| compound | symmetry | functional | V/N [Å³ per atom] | measured |
|---|---|---|---|---|
| Cs3HSe2O8 | C2/m | r²SCAN | 19.5 | Cs3HSe2O8 (P21/m): volume = 18.91 Å³/atom (diffraction) |
| Li5Lu | C2/m | HSE06 | 22.1 | - |